DFT results

Task: estimate the SCAN+rVV10 result for monoclinic Ga4TeSe3 (Cm) (remark: doubtful: it includes the strain energy of another functional's geometry).
Answer: energy per atom referenced to the Pm atomic arrangement -2.309 meV atom⁻¹

Q: What does PBEsol give for cubic perovskite BaTiO3?
A: The lowest optical-branch frequency at the BZ center (negative for an imaginary mode) is -187.7 cm-1, the average high-frequency dielectric constant is 6.727, the polarization-averaged long-wavelength refractive index is 2.594 and the signed birefringence (nε − nω) is 0.000.
In experiments on it, the refractive index is 2.4 (cubic perovskite, single crystal). In experiments on BaTiO3 (P4mm), the electronic permittivity is 5.76 (approximate, square of visible refractive index 2.4). In experiments on BaTiO3 (phase not stated), the size of the birefringence is 0.056 (single crystal, at 546 nm, flux-grown, ferroelectric phase).

Q: What does r²SCAN+D3(BJ) give for SnI2O3S2 (P3121)?
A: The direction-averaged hole mass mh (harmonic mean) is 1.274 m₀.

Q: What does optB86b-vdW give for tetragonal FeIn2S4 (I-4)?
A: The net magnetic moment μ is 0.57 μ_B/atom.

Task: estimate the r²SCAN+rVV10 result for monoclinic Ta2Au (C2/m) (keeping the V2Au lattice).
Answer: electronic density of states near the Fermi level (within about 0.2 eV) 0.686 states/eV per atom

Q: What does r²SCAN give for tetragonal Mg2SnS4 (I-42m) ((100) biaxial strain, ε = +1.2%)?
A: The E(ε) − E(0) is 0.845 meV atom⁻¹ and the half-trace of the in-plane stress tensor (compression negative) is 0.466 GPa.

Task: estimate the r²SCAN result for rhombohedral Al4Ti3C6 (R-3m) (keeping the Al4Zr3C6 lattice).
Answer: average nearest-neighbour interatomic distance 2.130 Å and average of the 6 shortest interatomic distances from the Ti site 2.319 Å

Task: estimate the PBEsol result for SiO2 (P6222) (-0.8% uniaxial strain along [0001]).
Answer: cell volume per atom 13.7 Å^3/atom
When unstrained SiO2 (P6222) is measured, the volume is 13.23 Å³/atom (diffraction).

Task: estimate the mBJ result for GaBiTa2O8 (Cm) (remark: doubtful).
Answer: CBM effective mass 4.38 m₀

Q: What does rVV10 give for C3H3ClN2O3 (P21/m)?
A: The CBM effective mass is 3.78 m₀.

Q: What does PBEsol give for tetragonal Fe2Cu4InGa (P4/mmm)?
A: The net magnetic moment μ is 0.63 μ_B/atom.

Q: What does PET-OMat-S (machine-learned potential) give for tetragonal Ba2Mg4Ni2ZnCd (P4mm)?
A: The formation energy is -0.11 eV atom⁻¹.

Q: What does r²SCAN give for triclinic SrCa7Ni4 (P1) (+4.5% (100) biaxial strain, out-of-plane dimension fixed)?
A: The electronic density of states near the Fermi level (within about 0.4 eV) is 0.826 states/eV per atom, the E(ε) − E(0) is 18.70 meV atom⁻¹ and the half-trace of the in-plane stress tensor (compression negative) is 1.940 GPa.

Q: What does LDA give for tetragonal HfCrIr6 (P4/mmm)?
A: The net magnetic moment μ is 0.04 μ_B/atom.

Task: estimate the TPSS result for trigonal Ba3CaHf2S8 (P-3m1).
Answer: direction-averaged hole mass mh (harmonic mean) 0.909 m₀

Task: estimate the PBEsol result for trigonal Pt2Al3 (P-3m1) (-1.2% strain applied along the [0001] axis).
Answer: electronic density of states near the Fermi level (within about 0.2 eV) 0.177 states/eV per atom, E(ε) − E(0) 1.952 meV atom⁻¹ and longitudinal stress in uniaxial tension (+) or compression (−) -3.334 GPa

Q: What does HSE06 give for monoclinic CdBe2S3 (Cc) (keeping the MgBe2S3 lattice)?
A: The calculated lowest direct bandgap is 4.111 eV and the median of the optical transition energies is 8.111 eV.

Task: estimate the LDA result for Mo2Re2S5TeSe2 (Pm) (+1% uniaxial strain along [100]).
Answer: calculated VBM–CBM gap 0.00 eV

Task: estimate the r²SCAN result for orthorhombic Rb2AgCl (Cmcm).
Answer: bulk modulus B 13 GPa

Task: estimate the GFN1-xTB (tight binding) result for ramsdellite TiO2.
Answer: calculated lowest direct bandgap 2.035 eV
Experiment gives TiO2 (anatase, I41/amd) a smallest direct gap of 3.98 eV (experiment quoted from earlier work).

Q: What does PET-OMat-S (machine-learned potential) give for cubic YTiF6 (Fm-3m) ((110) biaxial strain, ε = -0.5%)?
A: The E(ε) − E(0) is 0.378 meV atom⁻¹ and the half-trace of the in-plane stress tensor (compression negative) is -0.668 GPa.

Task: estimate the PBEsol result for BaLaAlO4 (I4mm).
Answer: cell volume per atom 13.3 Å^3/atom

Task: estimate the PBEsol result for tetragonal V5MnFe4 (P4/mmm).
Answer: unit-cell parameter a 2.838 Å, unit-cell parameter c 14.18 Å, calculated density 7.750 g/cc, average nearest-neighbour interatomic distance 2.454 Å, shortest Fe nearest-neighbour distance 2.452 Å and largest Fe–ligand distance in the first coordination shell 2.463 Å

Task: estimate the PET-OMAD-S (machine-learned potential) result for monoclinic CoIrPt4Al8 (C2/m) ((010) biaxial strain, ε = -0.8%).
Answer: E(ε) − E(0) 1.944 meV atom⁻¹ and half-trace of the in-plane stress tensor (compression negative) -2.633 GPa